Calculated properties

[PBEsol] TaNbN (No. 8): average volume per atom = 13.1 Å^3/atom
[LDA] α-PbO (P4/nmm): average volume per atom = 18.9 Å^3/atom [measured: volume 19.84 Å³/atom (diffraction)]
[PBE] IrPd2NiGe2 (No. 115): average volume per atom = 14.9 Å^3/atom
[PET-MAD-S 1.6 (machine-learned potential)] K2ZnZrO4 (F-43m): average volume per atom = 21.8 Å^3/atom
[PBE] InGa6AlN8 (No. 111), (001) plane strained biaxially by +2.4%: average volume per atom = 12.3 Å^3/atom
[PBE] wurtzite ZnTe: average volume per atom = 29.4 Å^3/atom [measured: volume 27.59 Å³/atom (diffraction)]
[SevenNet-0 (machine-learned potential)] ScTaO4 (P21/c): average volume per atom = 12.0 Å^3/atom
[PBEsol] BaCaHf2O6 (No. 123): average volume per atom = 14.0 Å^3/atom
[PBEsol] CaPd2Ge2 (No. 139), (001) plane strained biaxially by +1.5%: average volume per atom = 18.6 Å^3/atom
[PBEsol] rutile GeO2 (P42/mnm), -1% biaxial strain in the (001) plane: average volume per atom = 9.3 Å^3/atom [measured: unstrained GeO2 (P42/mnm): volume 9.22 Å³/atom (diffraction)]
[MACE-MPA-0 (machine-learned potential)] WMoC (No. 30), [100] axis strained uniaxially by +1%: average volume per atom = 12.6 Å^3/atom
[LDA] NiRu (No. 166): average volume per atom = 11.8 Å^3/atom
[PBE] Sc3InN4 (No. 166), [1-100] axis strained uniaxially by -0.75%: average volume per atom = 11.8 Å^3/atom
[SevenNet-0 (machine-learned potential)] Li3Ni3TeO8 (No. 166), (0001) plane strained biaxially by -0.8%: average volume per atom = 10.2 Å^3/atom
[PBE] FeNiO2 (No. 166): average volume per atom = 9.5 Å^3/atom
[GFN1-xTB (tight binding)] InGa3O6 (No. 8), (010) plane strained biaxially by +3%: average volume per atom = 12.4 Å^3/atom
[MACE-MPA-0 (machine-learned potential)] Ga2CS (No. 160): average volume per atom = 15.9 Å^3/atom
[PBEsol] BiCuSeO (No. 129), at 2.5 gigapascals: average volume per atom = 16.4 Å^3/atom
[GFN1-xTB (tight binding)] GaAl2P3 (No. 36), Cmc21 ordered phase, 44% dissimilar pairs: average volume per atom = 21.8 Å^3/atom
[PBE] La2PbSnO6 (R-3), +1.2% uniaxial strain along [11-20]: average volume per atom = 16.6 Å^3/atom
[EAM (force field)] PtPdAu2 (No. 10), [001] axis strained uniaxially by +0.5%: average volume per atom = 15.8 Å^3/atom
[MACE-MPA-0 (machine-learned potential)] CoPt3SiGe3 (No. 6): average volume per atom = 15.5 Å^3/atom
[PBEsol] KBe2BO3F2 (No. 155), [11-20] axis strained uniaxially by -0.8%: average volume per atom = 11.8 Å^3/atom [measured: unstrained KBe2BO3F2 (R32): volume 11.78 Å³/atom (diffraction)]
[PET-OMat-S (machine-learned potential)] HgZnSeTe (No. 156), (11-20) plane strained biaxially by -1.5%: average volume per atom = 29.6 Å^3/atom